We ran r2SCAN on Rh₂AgSn in Fm3̄m, #225 and found that its average volume of rhodium atoms by Bader partitioning is 16.6 Å^3, its average volume of silver atoms by Bader partitioning is 14.8 Å^3 and its average volume of tin atoms by Bader partitioning is 15.4 Å^3.

When Cs₄Mo₅O₁₅(P₂O₇) in C222₁, #20 is calculated with r2SCAN, the average net Bader charge per Cs atom is 0.93 e, the average net Bader charge per Mo atom is 2.78 e, the average net Bader charge per P atom is 3.88 e and the average net Bader charge per O atom is -1.15 e.

When LaBi₃V₄O₁₆ in C222, #21 is calculated with r2SCAN, the electron DOS mass m_de is 7.3 m_0, the 300 K effective density of conduction-band states N_C is 5e+20 cm⁻³, the energy distance from the lowest conduction band to the next is 0.07 eV, the hole effective mass m_p* is 1.9 m_0, the hole DOS effective mass is 4.9 m_0 and the valence-band effective DOS at room temperature is 2.7e+20 cm⁻³.

When Sr6Nb7O21 in R-3 is calculated with r2SCAN, the V/N is 13.3 Å^3/atom.

We ran r2SCAN on Zr2Pd9Ge in P4/mmm and found that its V_zz at the Zr nucleus is 0.39 ×10²¹ V/m², its asymmetry parameter of the electric field gradient at Zr is 0.00, its Zr quadrupolar coupling constant C_Q (absolute value) is 1.67 MHz, its highest ν_NQR(Zr) is 0.501 MHz, its V_zz at the Ge nucleus is 0.57 ×10²¹ V/m² and its asymmetry parameter of the electric field gradient at Ge is 0.00.

When Y4AlSi4 in C2/m is calculated with r2SCAN, the G is 64.9 GPa, the E is 158 GPa, the ν is 0.21, the crystal density is 4.35 g/cm^3, the bulk modulus under hydrostatic loading is 91.9 GPa and the universal anisotropy index (5G_V/G_R + K_V/K_R − 6) is 0.24.

When Ba₂Cu₂ThS₅ in C2/m, #12 is calculated with HSE06, the calculated E_g^dir is 1.83 eV, the calculated E_g^SOC is 1.72 eV and the calculated minimum vertical band gap in the presence of SOC is 1.83 eV. When Ba2Cu2ThS5 (C2/m) is measured, the band gap is 1.86 eV (single crystal, single-crystal optical measurement).

When Cs₂PbCrBr₆ in I4/mmm, #139 is calculated with HSE06, the maximum absolute local magnetic moment on Cr (atomic-sphere integration) is 3.54 Bohr magnetons.

We ran r2SCAN on Na₂AcCrH₈ in P3̄m1, #164 and found that its V_zz at the Cr nucleus is -1.31 ×10²¹ V/m², its asymmetry parameter of the electric field gradient at Cr is 0.03, its Cr quadrupolar coupling constant C_Q (absolute value) is 4.76 MHz and its highest ν_NQR(Cr) is 2.38 MHz.

We ran r2SCAN on K₂Pt(CN)₆ (potassium hexacyanoplatinate(IV)) in P3̄1m, #162 and found that its electron DOS mass m_de is 14 m_0, its 300 K effective density of conduction-band states N_C is 1.3e+21 cm⁻³, its energy distance from the lowest conduction band to the next is 0.00 eV, its hole effective mass m_p* is 6.2 m_0, its hole DOS effective mass is 11 m_0 and its valence-band effective DOS at room temperature is 8.7e+20 cm⁻³.

When VNi₅Rh₂ in Pbam, #55 is calculated with r2SCAN, the total magnetic moment per atom is 0.40 Bohr magnetons per atom.

When Sr₆Sn₂NF in Fm3̄m, #225 is calculated with r2SCAN+rVV10 shifted to the HSE06 gap, the absorption coefficient at 589 nm from direct transitions is 28 per μm and the ideal PCE at 0.5 μm absorber thickness (direct transitions only) is 5.9 %.